formula; symmetry; system; functional; remark; result
Ba4Sr5Mn8TiO27; R-3m; -; r²SCAN; -; total magnetic moment per atom 0.00 μB/atom
Ga₃CoMo₂; P4₁32, no. 213; -; r²SCAN; the magnetic order is undecided; "maximum magnetic moment on an individual atom 0.25 μB; volume magnetization μ_0M 0.03 T; abs((N_↑ − N_↓)/(N_↑ + N_↓)) at E_F 10 %; energy by which FM order is favored over the best competing order 0.0 meV per magnetic atom"
Cd₂₆CuSe₂₆At; F4̄3m, no. 216; -; HSEsol; -; heat of formation -0.70 eV per atom
Al₄CuRb₂Si₂; I4/mmm, no. 139; -; r2SCAN+rVV10; -; total magnetic moment per atom 0.00 μB/atom
Mo₂Nb₇C₈; C2/m, no. 12; -; r²SCAN; -; average volume per atom 11.7 Å³/atom
CsRbNi18In16Sb4; R3m; -; r2SCAN+rVV10; -; average volume per atom 19.1 Å³/atom
Ca₁₅PoS₁₄; Immm, no. 71; -; r2SCANh; -; total magnetic moment per atom 0.00 μB/atom
VCr₂AlO₆(0001) surface; R3, no. 146; -; r²SCAN; may be polar; E_surf 1.78 J/m2
VCr4Ga2Ge2C3; R3m; -; DFT-LDA; -; bulk modulus K 195 GPa
Ti₂GaGeTe₂; P4̄m2, no. 115; -; r²SCAN; -; heat of formation -0.59 eV per atom
Al₃Ni₂CoSi₄(211) surface; I4/mmm, no. 139; spin-restricted; r²SCAN; -; WF 4.45 eV
Zr₃H₅(131̄) surface; C2/m, no. 12; -; r²SCAN; -; WF 3.84 eV
ThPd₂La₄Te₈; P2, no. 3; -; HSE; -; calculated E_g 1.47 eV
Nb₁₃Ba₄RbO₂₂; I4mm, no. 107; -; r²SCAN; -; bulk modulus K 166 GPa
Sr₄As₂O; I4/mmm, no. 139; point defect Vac_{O}; the study of a defect in DD-RSH-CAM (with r2SCAN's lattice and size correction); -; "donor level below the CBM (DD-RSH-CAM) 0.33 eV; absolute offset of the deepest oxygen vacancy level from the nearest band edge with the DD-RSH-CAM hybrid functional 0.44 eV"
GdSiS₃; P2₁/c, no. 14; -; the Hubbard-I limit (on PBEsol, with multiplets scaled to measurement); -; "f-ion oxidation state (Hubbard-I) 3; energy cost of promoting an electron from the occupied bands into the f states within Hubbard-I 5.5 eV"